Calculated properties

formula & space group & case & method & remark & result & expt. \\
\hline
MoNb$_{2}$O$_{8}$Ti & Cm & - & PET-OMat-S (machine-learned potential) & not the ground state & lowest Γ-point phonon frequency excluding acoustic modes (imaginary reported as negative) -123.9 1/cm & - \\
Mn$_{2}$K$_{2}$RbF$_{7}$ & I4/mmm & +1.5% biaxial strain parallel to (001) & MACE-MPA-0 (machine-learned potential) & not the ground state & lowest Γ-point phonon frequency excluding acoustic modes (imaginary reported as negative) 57.28 1/cm & - \\
In$_2$CTe & R3m & - & PBE+D4 & - & lowest Γ-point phonon frequency excluding acoustic modes (imaginary reported as negative) 51.72 1/cm & - \\
In$_2$GaN$_3$ & P$\bar{3}$m1 & +2.25% biaxial strain in the (10-10) plane & GFN1-xTB (tight binding) & - & lowest Γ-point phonon frequency excluding acoustic modes (imaginary reported as negative) 54.15 1/cm & - \\
InGaPSb & Pmm2 & +1.2% biaxial strain in the (100) plane & DFT-PBE & - & lowest Γ-point phonon frequency excluding acoustic modes (imaginary reported as negative) 56.94 1/cm & - \\
orthorhombic tridymite (SiO2) & C2221 & -0.8% uniaxial strain along [100] & SevenNet-l3i5+D3(BJ) (machine-learned potential) & - & lowest Γ-point phonon frequency excluding acoustic modes (imaginary reported as negative) 55.90 1/cm & - \\
NbW$_2$Mo$_2$Si$_{10}$ & Fmmm & - & PET-OMAD-S (machine-learned potential) & - & lowest Γ-point phonon frequency excluding acoustic modes (imaginary reported as negative) 101.1 1/cm & - \\
15R-silicon carbide & - & - & DFT-r2SCAN & - & lowest Γ-point phonon frequency excluding acoustic modes (imaginary reported as negative) 170.5 1/cm; average high-frequency dielectric constant 6.612; isotropically averaged refractive index n(λ → ∞) 2.571; extraordinary minus ordinary refractive index 0.043 & electronic permittivity = 6.52 (15R, in the basal plane, 300 K), refractive index = 2.65 (15R, in the basal plane); SiC (15-layer polytype, R3m): size of the birefringence = 0.0474 (doped, at 584 nm, interference fringes in a prism) \\
InGaAlAs$_3$ & P3m1 & - & DFT (LDA) & - & lowest Γ-point phonon frequency excluding acoustic modes (imaginary reported as negative) 44.79 1/cm & - \\
TiTa & Cmmm & -2.4% uniaxial strain along [100] & DFT-PBEsol & - & lowest Γ-point phonon frequency excluding acoustic modes (imaginary reported as negative) 31.24 1/cm & - \\
WO3 & Pm-3m & +1% uniaxial strain along [001] & MACE-MPA-0 (machine-learned potential) & - & lowest Γ-point phonon frequency excluding acoustic modes (imaginary reported as negative) -174.9 1/cm & - \\
germanium monosulfide & - & free-standing 2D crystal & optB88-vdW & doubtful: it relaxed to a cell whose proportions differ from the given one's by over 8% & lowest Γ-point phonon frequency excluding acoustic modes (imaginary reported as negative) 89.15 1/cm & - \\
RuCoIr2Si8 & P2/m & - & PET-OMat-S (machine-learned potential) & - & lowest Γ-point phonon frequency excluding acoustic modes (imaginary reported as negative) 55.88 1/cm & - \\
cristobalite-like boron phosphate & - & +2.25% biaxial strain in the (001) plane & MACE-MPA-0+D3(BJ) (machine-learned potential) & - & lowest Γ-point phonon frequency excluding acoustic modes (imaginary reported as negative) 212.4 1/cm & - \\
cubic SrTiO3 & Pm-3m & - & DFT-PBEsol & - & lowest Γ-point phonon frequency excluding acoustic modes (imaginary reported as negative) -69.99 1/cm; average high-frequency dielectric constant 6.378; isotropically averaged refractive index n(λ → ∞) 2.526; extraordinary minus ordinary refractive index 0.000 & electronic permittivity = 5.1 (cubic perovskite, single crystal, ellipsometry), refractive index = 2.41 (cubic, mean index); SrTiO3 (phase not stated): size of the birefringence = 0.001 (single crystal, 99% 18O-substituted, ferroelectric, approximate low-temperature maximum, zero field, rotating analyzer) \\
CuZnO$_2$ & P3m1 & - & DFT-PBE & - & lowest Γ-point phonon frequency excluding acoustic modes (imaginary reported as negative) 79.24 1/cm & - \\
Pb$_3$ZrSn$_2$O$_9$ & Cmmm & - & SevenNet-0 (machine-learned potential) & - & lowest Γ-point phonon frequency excluding acoustic modes (imaginary reported as negative) -137.7 1/cm & - \\
GeBi$_2$Te$_4$ & I$\bar{4}$m2 & - & GFN1-xTB (tight binding) & - & lowest Γ-point phonon frequency excluding acoustic modes (imaginary reported as negative) -188.6 1/cm & - \\
In$_2$AlP$_3$ & P3m1 & - & GFN1-xTB (tight binding) & - & lowest Γ-point phonon frequency excluding acoustic modes (imaginary reported as negative) 41.62 1/cm & - \\
AgTiCo$_6$C$_2$ & P4/mmm & - & MACE-MPA-0 (machine-learned potential) & - & lowest Γ-point phonon frequency excluding acoustic modes (imaginary reported as negative) 82.70 1/cm & - \\
NbTa$_2$O$_6$ & P$\bar{3}$m1 & -1.2% biaxial strain in the (0001) plane & DFT-PBE & - & lowest Γ-point phonon frequency excluding acoustic modes (imaginary reported as negative) -268.0 1/cm & - \\
hcp tantalum & P6$_3$/mmc & - & PET-OMAD-S (machine-learned potential) & - & lowest Γ-point phonon frequency excluding acoustic modes (imaginary reported as negative) 92.92 1/cm & - \\
MgCd$_3$Sn$_4$O$_8$ & P3m1 & - & CHGNet 0.3.0 (machine-learned potential) & - & lowest Γ-point phonon frequency excluding acoustic modes (imaginary reported as negative) -135.4 1/cm & - \\
rhombohedral graphite (carbon) & R$\bar{3}$m & +1% biaxial strain in the (0001) plane & GFN1-xTB (tight binding) & - & lowest Γ-point phonon frequency excluding acoustic modes (imaginary reported as negative) 774.6 1/cm & - \\
Ga$_3$In$_2$PAs$_4$ & R3m & - & PET-OMat-S (machine-learned potential) & - & lowest Γ-point phonon frequency excluding acoustic modes (imaginary reported as negative) 34.02 1/cm & - \\
ZrTiS$_2$Se$_2$ & P3m1 & - & r2SCAN+rVV10 & - & lowest Γ-point phonon frequency excluding acoustic modes (imaginary reported as negative) 29.05 1/cm & - \\
Hf$_2$ZrTiO$_8$ & P$\bar{4}$m2 & +2.4% biaxial strain in the (001) plane, other dimensions held & DFT (LDA) & - & lowest Γ-point phonon frequency excluding acoustic modes (imaginary reported as negative) -230.4 1/cm; average high-frequency dielectric constant 4.882 & - \\
ordered Ge$_{0.25}$Si$_{0.75}$O$_2$ & C2/m & +2% biaxial strain in the (100) plane, other dimensions held & DFT-PBEsol & - & lowest Γ-point phonon frequency excluding acoustic modes (imaginary reported as negative) 217.4 1/cm; average high-frequency dielectric constant 3.778; isotropically averaged refractive index n(λ → ∞) 1.944 & - \\
Mn$_2$PI & P$\bar{6}$m2 & - & PET-OMat-S (machine-learned potential) & not the ground state & lowest Γ-point phonon frequency excluding acoustic modes (imaginary reported as negative) 59.43 1/cm & - \\
hexagonal sodium bismuthide & P6$_3$/mmc & - & PW91 & - & lowest Γ-point phonon frequency excluding acoustic modes (imaginary reported as negative) -51.59 1/cm & - \\
ordered ZnSe$_{0.5}$Te$_{0.5}$ & P$\bar{4}$m2 & -1% uniaxial strain along [110] & DFT-PBE & - & lowest Γ-point phonon frequency excluding acoustic modes (imaginary reported as negative) 53.38 1/cm & - \\
Ga$_5$AlAs$_6$ & Pm & - & GFN1-xTB (tight binding) & - & lowest Γ-point phonon frequency excluding acoustic modes (imaginary reported as negative) 44.21 1/cm & - \\